| Crystal | Symmetry | Case | observed | Functional | Remark | Result |
|---|---|---|---|---|---|---|
| Au₆Cu₃Ga₂ | P-1 | (100) surface, thickness t = 9.1 Å | - | MACE-MPA-0 (machine-learned potential) | - | surface energy 0.75 J m⁻² |
| ThNp₃O₄Se₄ | I4mm | - | - | MACE-MPA-0 (machine-learned potential) | - | aggregate shear-wave velocity V_S 2.126 km/s; elastic Debye temperature θ_D 269.1 K |
| Ti2Al | P63/mmc | (10-10) surface, 3.9 Å film | - | hybrid DFT (HSE06) | doubtful: it includes the strain energy of another functional's geometry | surface energy 2.46 J m⁻² |
| Ti₂W | I4/mmm | Ti_W⁰ center, 27 atoms/cell | - | DFT (r2SCAN) | - | density of states N(E) averaged over approximately E_F ± 0.4 eV 1.438 states/eV per atom |
| Sc₄RuPd₃ | P4/mmm | (110) surface, thickness t = 9.1 Å | - | DFT (r2SCAN) | - | WF 3.81 eV |
| ZrNbCu2Si4 | P4mm | Ti substituting for Zr, 1 in 4 | - | r2SCAN+SOC | - | density of states N(E) averaged over approximately E_F ± 0.4 eV 0.211 states/eV per atom |
| Sc₂AsSe | R-3m | - | - | DFT (r2SCAN) | - | cell volume per atom 20.5 Å^3/atom |
| NaAuPbSe₂ | P-1 | - | - | DFT (r2SCAN) | - | calculated largest spacing between adjacent energy levels near the Fermi level 1.099 eV; calculated HOMO-LUMO energy gap ΔE_HL 1.099 eV |
| Mg₂PdAl | P6₃/mmc | (0001) surface, thickness t = 8.6 Å | - | DFT (r2SCAN) | - | WF 2.98 eV |
| HfTi₃V₂Ta₄C₁₀ | Pm | - | - | MACE-MPA-0 (machine-learned potential) | - | isotropic shear modulus μ (Hill approximation) 205.1 GPa; Hill-averaged Young's modulus 503.2 GPa; highest zone-center phonon frequency of the computed cell 726.6 cm-1; energy of mixing ΔE_mix (reference states: Ti₂VTa₂C₅ and Hf₂VTa₂C₅, both in space group R3m) 8.757 meV atom⁻¹; Poisson's ratio (Voigt–Reuss–Hill average) 0.226; polycrystalline P-wave velocity 7.639 km/s |
| TaRu₂In | P4/mmm | - | - | HSEsol | - | calculated bandgap 0.00 eV |
| Co₂Pt₄CuAl | Cm | - | - | DFT (r2SCAN) | - | magnetization M 0.51 μB per atom |
| CdHg₆Te₇ | P1 | - | - | PBEsol+D3(BJ) | - | calculated HOMO-LUMO energy gap ΔE_HL 0.000 eV |
| orthorhombic CuGeO3 | Pmma | - | a = 8.475, b = 2.943, c = 4.802 Å (on the paper's own axes), density 5.1 g/cm³ (300 K) | r2SCAN+D3(BJ) | - | unit-cell edge length a 8.190 Å; length of lattice vector b 2.945 Å; lattice constant c 4.841 Å; density ρ 5.239 g cm⁻³; average nearest-neighbor distance 1.792 Å; mean bond length at the Ge site for 4-fold coordination 1.764 Å |
| TaWMo₅ | I4mm | Mo_Ta⁰ center, 35-site supercell, all Δμ = 0 relative to the elemental phases | - | r2SCAN+SOC | doubtful: it includes the strain energy of another functional's geometry | E_f 0.65 eV |
| MgNiO₂ | Pmmm | - | - | SOGGA11 | - | largest local magnetic moment (spin contribution) 1.295 μ_B |
| BaTiNiAs2 | - | (100) film, about 12 Å thick, with Zr for the outermost Ti | - | DFT (r2SCAN) | - | density of states N(E) averaged over approximately E_F ± 0.2 eV 0.272 states/eV per atom; electron spin polarization in an energy window around E_F 1.17 %; largest local magnetic moment (spin contribution) 0.380 μ_B |
| In3GaAs4 | Amm2 | Cd substituting for In (site 2 of 4), 1 in 12 | - | hybrid DFT (HSE06) | doubtful: it includes the strain energy of another functional's geometry | substitution energy E_sub 1.08 eV |
| ScGa₂CrO₆ | R3 | - | - | DFT (r2SCAN) | - | magnetization M 0.30 μB per atom |
| NiRh₂S₄ | I4₁/amd | Bi_Ni center, 1-in-4 replacement | - | DFT (LDA) | - | density of states N(E) averaged over approximately E_F ± 0.4 eV 0.511 states/eV per atom |
| SrCaIr₂Si₂ | P4mm | - | - | r2SCAN+rVV10 | - | density of states N(E) averaged over approximately E_F ± 0.4 eV 0.441 states/eV per atom |
| Sc₂SnN | P6₃/mmc | - | - | DFT-PBEsol | - | bulk modulus 117 GPa |
| BaRhAl6 | P4/mmm | neutral Al vacancy (next to 3 Al and 2 Rh), 32-atom cell | - | DFT (r2SCAN) | - | density of states N(E) averaged over approximately E_F ± 0.4 eV 0.406 states/eV per atom |
| Sc₃ZrO₆ | P2₁/m | Br_O center (site 2 of 6), 1-in-24 replacement | - | r2SCAN+D3(BJ) | - | substitution energy E_sub 6.91 eV |